Calculated properties

Q: What does PBE give for ordered Rb1.5K1.5AgO (Pmmm, #47)?
A: The cell volume per atom is 33.9 A^3/atom.

Q: What does PBE give for cubic Li3Bi (Fm-3m)?
A: The cell volume per atom is 19.5 A^3/atom.

Task: estimate the PET-OMat-S (machine-learned potential) result for PtNiTe2 (P-3m1, #164).
Answer: cell volume per atom 20.4 A^3/atom

Q: What does PBEsol give for Ti4Nb2C3N3 (Pm) (-0.8% biaxial strain in the (001) plane)?
A: The cell volume per atom is 9.9 A^3/atom.

Task: estimate the PBE result for TiHgK2Te4 (I-42m, #121) (biaxially strained by -3% in the (001) plane).
Answer: cell volume per atom 33.1 A^3/atom

Q: What does PET-OMat-S (machine-learned potential) give for ordered Sr0.875Ca0.125TiO3 (Pm-3m, #221) (biaxially strained by -0.5% in the (111) plane)?
A: The cell volume per atom is 12.1 A^3/atom.

Task: estimate the PET-OMat-S (machine-learned potential) result for body-centered cubic elemental rubidium.
Answer: cell volume per atom 90.4 A^3/atom
Experiment gives it a volume of 88.56 Å³/atom (90 K, diffraction).

Task: estimate the PBEsol result for orthorhombic zinc germanium dinitride (Pna2_1, #33).
Answer: cell volume per atom 11.4 A^3/atom
In the lab, it shows a volume of 11.40 Å³/atom (diffraction).

Task: estimate the r2SCAN+D3(BJ) result for ordered Cs0.5K0.5F (P4/mmm, #123).
Answer: cell volume per atom 23.4 A^3/atom

Task: estimate the LDA result for BC2N (Pmm2) (+4.5% uniaxial strain along [010]).
Answer: cell volume per atom 6.0 A^3/atom

Q: What does PET-OMat-S+D3(BJ) (machine-learned potential) give for ordered W0.75Mo0.25Se2 (Imm2, #44) (biaxially strained by -3% in the (010) plane)?
A: The cell volume per atom is 19.1 A^3/atom.

Task: estimate the r2SCAN+rVV10 result for CuAl (P4/mmm, #123).
Answer: cell volume per atom 12.9 A^3/atom
As measured, CuAl (C2/m) has a volume of 14.03 Å³/atom (diffraction).

Q: What does PET-OMat-S (machine-learned potential) give for AgSrAs (P6_3/mmc, #194)?
A: The cell volume per atom is 25.6 A^3/atom.
When it is measured, the volume is 24.55 Å³/atom (diffraction).

Task: estimate the r2SCAN result for HfOsSi (P-62m).
Answer: cell volume per atom 15.6 A^3/atom

Task: estimate the PBEsol result for MoGeSi (P4/mmm, #123) (biaxially strained by -0.75% in the (001) plane).
Answer: cell volume per atom 13.9 A^3/atom

Q: What does PET-OMat-S (machine-learned potential) give for BiSe (Fm-3m)?
A: The cell volume per atom is 29.0 A^3/atom.
Measurements on it find a volume of 26.87 Å³/atom (diffraction).

Q: What does rev-vdW-DF2 give for Sn3CuO4 (P4mm, #99)?
A: The cell volume per atom is 16.7 A^3/atom.

Q: What does PET-OMat-S (machine-learned potential) give for kotoite (Mg3B2O6) (biaxially strained by -1.5% in the (010) plane)?
A: The cell volume per atom is 9.4 A^3/atom.
In experiments on unstrained Mg3B2O6 (Pnnm), the volume is 9.29 Å³/atom (diffraction).

Q: What does PBE give for Co5PtFeMn (Pmmm, #47)?
A: The cell volume per atom is 12.0 A^3/atom.

Task: estimate the PBE result for disodium disulfide (P6_3/mmc, #194).
Answer: cell volume per atom 28.1 A^3/atom
Experiment gives NaS (R-3m) a volume of 26.23 Å³/atom (diffraction).

Q: What does PET-OMat-S (machine-learned potential) give for AgTlSe2 (R3m)?
A: The cell volume per atom is 30.4 A^3/atom.
Measurements on AgTlSe2 (P-31m) find a volume of 28.01 Å³/atom (diffraction).

Task: estimate the rigid-ion Morse (force field) result for chromium sesquioxide (R-3c, #167) (at 10 gigapascals).
Answer: cell volume per atom 9.4 A^3/atom
In the lab, Cr2O3 (R-3c) at ambient pressure shows a volume of 9.66 Å³/atom (diffraction).

Q: What does revPBE+D3 give for disodium carbonate (C2/m, #12)?
A: The cell volume per atom is 12.1 A^3/atom.
As measured, it has a volume of 11.56 Å³/atom (295 K, diffraction).

Q: What does PBE+D3(BJ) give for ordered WS0.75Se1.25 (Cm, #8) (biaxially strained by -1.5% in the (100) plane)?
A: The cell volume per atom is 18.5 A^3/atom.